Simulation summary

Zr4HfTaMo2C8 in No. 12 / PET-OMat-S (machine-learned potential) / average volume per atom: 11.9 Å3/atom
Ti8NiZn3 in No. 123 / r2SCAN / average volume per atom: 15.7 Å3/atom
Co2Cu3Ni3 in No. 6 / EAM (force field) / average volume per atom: 11.3 Å3/atom
MoPtGe in No. 62 / PBEsol / average volume per atom: 15.0 Å3/atom
Hf4C3 in No. 166 / r2SCAN+rVV10 / average volume per atom: 14.1 Å3/atom
LiIBr2 in No. 194 / PET-MAD-S 1.6+D3(BJ) (machine-learned potential) / average volume per atom: 29.9 Å3/atom
SnS2 in No. 14, biaxial ε_∥ = -2%, (100) plane / r2SCAN+D3(BJ) / average volume per atom: 26.5 Å3/atom
Si5Ge6C in No. 6 / PET-OMAD-S (machine-learned potential) / average volume per atom: 19.5 Å3/atom
RbCNS in Pbcm / LDA / average volume per atom: 20.7 Å3/atom
C5H13Cl3N2Zn in No. 4, under 4 GPa pressure / PET-MAD-S 1.6+D3(BJ) (machine-learned potential) / average volume per atom: 9.0 Å3/atom; vs measured: C5H13Cl3N2Zn (P21) at ambient pressure: volume 11.21 Å³/atom (293 K, diffraction)
Mn2CoPb3 in No. 65 / r2SCAN (remark: doubtful) / average volume per atom: 21.9 Å3/atom
Sb2Se2Te in R3m / PBEsol+D3(BJ) / average volume per atom: 27.2 Å3/atom; vs measured: volume 28.79 Å³/atom (diffraction)